{"compound": "Nb", "space_group": "Im3̄m", "method": "SCAN", "stiffness matrix element C44 [GPa]": 4.9, "stiffness matrix element C66 [GPa]": 4.9, "lab value": "C44 28.7 GPa (single crystal, 300 K)"}